r²SCAN predicts that Zn_Pt (site 1 of 4) in In2Pt9W (P4/mmm) (11.1% Zn substitution) has a N(E) within ~0.4 eV of E_F of 0.629 states/eV per atom. rev-vdW-DF2 gives Mn substituting for Ta in Ta2WGe3Si3 (C2) (1 in 6) a N(E) within ~0.4 eV of E_F of 0.329 states/eV per atom. r²SCAN predicts that Sc_Y (15-fold site) in Y5As3 (P63/mcm) (site fraction 1/20) has a N(E) within ~0.4 eV of E_F of 0.667 states/eV per atom. GGA-PBEsol gives VZrHfSe6 (R3) (remark: doubtful) a N(E) within ~0.4 eV of E_F of 0.467 states/eV per atom. vdW-DF2 predicts that Cu3Au-type InNi3 has a N(E) within ~0.4 eV of E_F of 1.133 states/eV per atom, a spin polarization near E_F of -22.14 % and a largest local magnetic moment (spin contribution) of 0.189 μ_B. HSE predicts that hexagonal CoMnGe (P63/mmc) has a N(E) within ~0.4 eV of E_F of 0.319 states/eV per atom, a spin polarization near E_F of -22.16 % and a largest local magnetic moment (spin contribution) of 3.968 μ_B. When CoMnGe (P63/mmc) is measured, the ordered moment is 2.4 μB (hexagonal Ni2In-type, for Mn, NMR). GGA-PBEsol predicts that Au substituting for Cu in GdAgCu4 (F-43m) (1 in 16) has a N(E) within ~0.4 eV of E_F of 0.499 states/eV per atom, a spin polarization near E_F of -11.10 %, a M_tot per cell of 28.79 μ_B and a largest local magnetic moment (spin contribution) of 7.010 μ_B. HSE12s gives Zr6NO (P-31c) a N(E) within ~0.4 eV of E_F of 0.472 states/eV per atom. HSE predicts that ordered FeNi5As0.5P0.5 (I4/mmm) has a N(E) within ~0.4 eV of E_F of 0.208 states/eV per atom, a spin polarization near E_F of -7.89 % and a largest local magnetic moment (spin contribution) of 3.595 μ_B. rev-vdW-DF2 gives Pd3Se2 (Cmcm) a N(E) within ~0.4 eV of E_F of 0.641 states/eV per atom. SG4 gives K2LaRuO6 (Fm-3m) a N(E) within ~0.4 eV of E_F of 0.474 states/eV per atom. r2SCAN+rVV10 predicts that neutral Pd_Y in Pd2YLa (P4/mmm) (cell size N_atoms = 32) has a N(E) within ~0.4 eV of E_F of 0.638 states/eV per atom. r²SCAN gives Nb substituting for Ta (site 2 of 2) in HfTi2TaN4 (P3m1) (25% Nb) a N(E) within ~0.4 eV of E_F of 0.363 states/eV per atom. WC gives Au4Mg6Sr (P-6m2) a N(E) within ~0.4 eV of E_F of 0.432 states/eV per atom. rVV10 predicts that Sb_Se (site 4 of 5) in ordered PtS0.2SeTe0.8 (P3m1) (site fraction 1/15) has a N(E) within ~0.4 eV of E_F of 0.386 states/eV per atom. HSE gives AlCu2Mn Heusler alloy a N(E) within ~0.4 eV of E_F of 0.268 states/eV per atom, a spin polarization near E_F of -17.99 % and a largest local magnetic moment (spin contribution) of 4.243 μ_B. Experimentally, it has an ordered moment of 4 μB (Heusler, for Mn). LDA predicts that a neutral Si vacancy (site 3 of 4) in Si2CGe (Pmc21) (32-atom cell) has a N(E) within ~0.4 eV of E_F of 0.131 states/eV per atom. optB88-vdW gives PbBiRu (Fdd2) a N(E) within ~0.4 eV of E_F of 0.740 states/eV per atom. MS-PBEl gives ordered Ba0.75Sr0.25Mg2 (R3m) a N(E) within ~0.4 eV of E_F of 0.848 states/eV per atom. HSE predicts that Zr substituting for V in VIr3 (Pm-3m) (12.5% Zr) has a N(E) within ~0.4 eV of E_F of 0.337 states/eV per atom. GGA-PBEsol predicts that neutral V_Al in AlHfSr2O6 (Fm-3m) (cell size N_atoms = 40) has a N(E) within ~0.4 eV of E_F of 0.640 states/eV per atom. optB88-vdW gives Pb_Mg in Rh2Mg (Fd-3m) (6.25% Pb substitution) a N(E) within ~0.4 eV of E_F of 1.080 states/eV per atom. r²SCAN gives Ir_Co (next to 4 Co, 4 Ru and 4 Ta) in Co3Ru3Ta2 (P-4m2) (site fraction 1/12) a N(E) within ~0.4 eV of E_F of 0.994 states/eV per atom. r²SCAN gives Pd_Rh in Rh3Nb (Pm-3m) (8.33% Pd substitution) a N(E) within ~0.4 eV of E_F of 0.607 states/eV per atom.